DFT results

## triclinic CaGe2O5, -2.25% biaxial strain in the (001) plane
HSE06 hybrid DFT results
volume per atom: 11 Å^3/atom
expt.: unstrained CaGe2O5 (P-1): volume 11.35 Å³/atom (diffraction)

## tetragonal Ta7Mo intermetallic in I4/mmm, +1.5% biaxial strain in the (001) plane
r2SCAN meta-GGA results
relative change in the (001) interplanar spacing: -1.746 %

## orthorhombic PbSnSeTe in Amm2
rVV10 results
volume per atom: 32 Å^3/atom

## Cu2SnSeTe2 in Cmc21
r2SCAN meta-GGA results
volume per atom: 27 Å^3/atom

## monoclinic LaCoNiGa5 intermetallic in C2
r2SCAN meta-GGA results
unit-cell parameter a: 7.955 Å
cell parameter along the b axis: 9.756 Å
c lattice constant: 4.016 Å
density: 7.470 g/cc
nearest-neighbor distance averaged over all atoms: 2.437 Å

## tetragonal Ba2CuO2Cl2 in I4/mmm
r2SCAN meta-GGA results
DOS near EF (about ±0.2 eV): 0.124 states/eV per atom

## BaRh2Sb2 in I4/mmm, on the lattice of BaRh2As2
r2SCAN meta-GGA results
theoretical Eg: 0.0 eV

## KNbO3 in Pm-3m, -0.5% uniaxial strain along [001]
HISS results
theoretical lowest direct band-gap energy E_dir: 4.314 eV
median ħω of optical transitions: 7.607 eV

## cubic ScMn2 intermetallic in Fd-3m, on the lattice of ScOs2
vdW-DF-cx results
magnetic moment per atom: 0.3 μB per atom

## orthorhombic Ba4SrCaN2Bi2 in Cmmm
r2SCAN meta-GGA results
arithmetic mean of the Voigt and Reuss shear moduli: 31.15 GPa
VRH Young's modulus: 75.07 GPa
ν (Hill average): 0.205
polycrystalline longitudinal elastic wave velocity vl: 3.771 km/s
polycrystalline transverse sound velocity: 2.297 km/s
Debye temperature ΘD from the average sound velocity: 239.0 K

## rhombohedral zirconium titanium chromium nitride (Zr2Ti2Cr3N7) in R3m
optPBE-vdW results
magnetic moment per atom: 0.5 μB per atom

## trigonal Sn2GeSSe5 in P3m1
rVV10 results
volume per atom: 25 Å^3/atom